Calculated properties

Crystal	Symmetry	Case	Functional	Remark	Result	lab value
hexagonal lanthanum oxide	P3̄m1, No. 164	Pd-for-La substitution, in the growth that favours it most	r²SCAN with HSE06 band edges	further charges may be stable	formation energy E_f of the defect with charge +3 for a Fermi level at the top of the valence band -1.21 eV; formation energy E_f of the defect with charge +2 for a Fermi level at the top of the valence band -0.34 eV; formation energy E_f of the defect with charge +1 for a Fermi level at the top of the valence band 0.54 eV	-
C₁₅H₁₁Br₂CuN₂O	P1̄, No. 2	-	r²SCAN+rVV10 shifted to the HSE06 gap	-	direct-transition absorption coefficient α(589 nm) 13 per μm	-
Cu₂AgPS₄	I4̄2m, No. 121	holes	HSE06 with spin–orbit coupling	-	absolute Seebeck coefficient S(T = 300 K) at doping level N = 1e+18 cm⁻³ 688 uV/K; absolute Seebeck coefficient S(T = 300 K) at doping level N = 1e+19 cm⁻³ 490 uV/K; absolute Seebeck coefficient S(T = 300 K) at doping level N = 1e+20 cm⁻³ 299 uV/K; absolute Seebeck coefficient S(T = 300 K) at doping level N = 1e+21 cm⁻³ 135 uV/K	-
IrHo₃	Pnma, No. 62	-	DFT (r2SCAN)	-	Ir-site Vzz 19.8 ×10²¹ V/m²; (Vxx − Vyy)/Vzz at the Ir site 0.19; unsigned quadrupole coupling constant (QCC) of Ir 390 MHz; position of the highest-frequency peak in the iridium NQR spectrum 196 MHz	-
tetragonal SnO (001)/orthorhombic BiInO₃ (110)	-	-	r²SCAN+rVV10 with HSE06 band edges	this method missed its lab check	ΔEc (SnO relative to BiInO₃) -2.07 eV	-
Au₂Y₂La	P4/mbm, No. 127	-	DFT (r2SCAN)	-	La-site Vzz 11.1 ×10²¹ V/m²; unsigned quadrupole coupling constant (QCC) of La 55.4 MHz; position of the highest-frequency peak in the lanthanum NQR spectrum 11.9 MHz	-
PtCs₂O₂	I4/mmm, No. 139	-	r²SCAN+rVV10 shifted to the HSE06 gap	-	direct absorption onset at α = 10 μm⁻¹ 3.00 eV	-
Ti₀.₈Si₀.₂O₁.₇₁N₀.₁₉/GaN	-	-	r²SCAN with hybrid band edges	a learned potential made the glass; this method failed a lab check: barrier for electrons	ΔEc (Ti₀.₈Si₀.₂O₁.₇₁N₀.₁₉ relative to GaN) 0.851 eV	-
AuIrBa₄I₂	P2/m, No. 10	-	r²SCAN+rVV10	-	unsigned quadrupole coupling constant (QCC) of Au 159 MHz; position of the highest-frequency peak in the gold NQR spectrum 87.3 MHz	-
NpBi₃Li₃S₈	R3̄m, No. 166	-	DFT (r2SCAN)	-	volume 23.1 Å3/atom	-
Au₂PdY₈	C2/m, No. 12	-	DFT (r2SCAN)	-	magnetization M 0.00 μ_B/atom	-
K2AmTeO6	Fm-3m	-	hybrid DFT (HSE06)	-	calculated direct gap Eg^dir 2.28 eV	-
LaAgOTe	P4/nmm	N on O's site, in the growth that favours it most	r²SCAN with HSE06 band edges	-	formation energy with the Fermi level at midgap 0.90 eV	-
TiCu₃LiS₄	P4̄3m, No. 215	on the r2SCAN structure	G0W0@HSE06	-	calculated band gap 2.85 eV	band gap 2.23 eV (powder, diffuse reflectance)
Sr6TiO8	Fm-3m	Ti on Sr's site	r²SCAN with HSE06 band edges	further charges may be stable	(+2/+1) double donor level below the conduction band 0.89 eV; (+1/0) donor level below the conduction band 0.50 eV	-
amorphous B67Si23La10 oxide	-	-	r²SCAN+U with HSE06's shift	a learned potential made the glass	calculated optical gap E_opt from Tauc extrapolation 6.844 eV; optical constant n at 633 nm 1.552	-
Zn₈Au₆Cu	R3̄, No. 148	-	DFT (r2SCAN)	-	unsigned quadrupole coupling constant (QCC) of Au 73.9 MHz; position of the highest-frequency peak in the gold NQR spectrum 38.2 MHz	-
Co₂YLaSi₂	P4mm, No. 99	-	DFT (r2SCAN)	-	convex hull distance ΔE_hull 13 meV per atom	-
cubic MgRh₂O₄ (100)/tetragonal BiOF (001)	-	-	r²SCAN+rVV10 with HSE06 band edges	this method missed its lab check	ΔEv (MgRh₂O₄ relative to BiOF) 2.10 eV; ΔEc (MgRh₂O₄ relative to BiOF) 1.13 eV	-
IrBaO₄	P1̄, No. 2	iridium-193 Mössbauer spectra	DFT (r2SCAN)	-	Ir quadrupole splitting -4.61 mm/s; Ir-site Vzz -26.8 ×10²¹ V/m²; (Vxx − Vyy)/Vzz at the Ir site 0.86	-
In2HfS3	P21/m	holes	r²SCAN with spin–orbit coupling	The undoped crystal's own electrons and holes change the coefficient by 10 μV/K or more up to 10¹⁹ per cm³ at 300 K, up to 10²⁰ at 600 K and up to 10²⁰ at 900 K, and the second set's often at heavier doping and lower temperature too. Those values, of which some even have their sign reversed, hang on the gap, and on giving electrons and holes the same relaxation time. r2SCAN usually makes a gap too narrow. HSE06 gives these bands a gap of 0.11 eV	absolute Seebeck coefficient S(T = 600 K) at doping level N = 1e+19 cm⁻³ 4 uV/K	-
Au₄Cs₆H	P4/mnc, No. 128	-	DFT (r2SCAN)	-	Au-site Vzz -15.3 ×10²¹ V/m²; (Vxx − Vyy)/Vzz at the Au site 0.49; unsigned quadrupole coupling constant (QCC) of Au 202 MHz; position of the highest-frequency peak in the gold NQR spectrum 105 MHz	-
Sc₃MnS₆	R3, No. 146	-	hybrid DFT (HSE06)	-	calculated band gap 0.11 eV	-
ZnSnAs₂ (zinc tin arsenide)	R3m, No. 160	-	r²SCAN+rVV10	-	Zn root mean square displacement (1D RMSD) at 298 K 0.119 Å; Sn root mean square displacement (1D RMSD) at 298 K 0.103 Å; As root mean square displacement (1D RMSD) at 298 K 0.104 Å	-
amorphous SrTiO3	-	interstitial C	hybrid DFT (HSE06)	this method missed its lab check; a learned potential made the glass	standard deviation of the vertical -4 → -3 trap level above the valence band edge, taken over sites 0.25 eV	-
3R-molybdenum disulfide	R3m, No. 160	F-for-S substitution, site 3a at 0 0 0.42	hybrid DFT (HSE06)	-	ZPL of the conduction-band-to-defect transition (initial charge state +1) 0.77 eV; Franck–Condon relaxation energy on electron trapping by the +1 charge state 0.29 eV; mean energy of the phonons coupled to electron capture by a center of charge +1 18 meV; Huang–Rhys factor S (lower bound, electron capture, q = +1) 16.7; classical NMP barrier (e⁻ capture, initial charge state +1) 0.19 eV; PL peak position for radiative electron capture by the +1 charge state 0.48 eV	-
NiTi₂	I4/mcm, No. 140	-	DFT (r2SCAN)	The state that began with all its spins parallel has lost its moments, and lies 22 meV per spin above this order in r2SCAN, which is far less than parallel spins do in the model. So its spins don't follow the model, and none of these values can be relied on	TN 419 K; θCW -20 K; fastest spin-wave speed 68 km s⁻¹	-
Sb₂Po₂Se	R3̄m, No. 166	-	r²SCAN+rVV10	-	ΔHf -0.14 eV/atom	-
MnPt12Zn3	P4/mmm	-	r²SCAN with spin–orbit coupling	-	magnetic anisotropy energy density -0.34 MJ/m³; E_MCA -0.50 meV per magnetic atom	-
MnTeS₂	P2/m, No. 10	-	r²SCAN+rVV10	-	magnetization M 0.74 μ_B/atom	-
CrBiSe₃	P2₁/m, No. 11	-	r²SCAN with spin–orbit coupling	-	m_orb(Bi) for M ∥ [1 0 0.70] -0.007 Bohr magnetons; m_orb(Cr) for M ∥ [1 0 0.70] -0.002 Bohr magnetons; orbital moment μL of Bi with magnetisation parallel to [4 0 3̄] -0.012 Bohr magnetons; orbital moment μL of Cr with magnetisation parallel to [4 0 3̄] -0.003 Bohr magnetons	-
Cu2Cl3	Cc	-	r²SCAN+U	-	convex hull distance ΔE_hull 50 meV per atom	-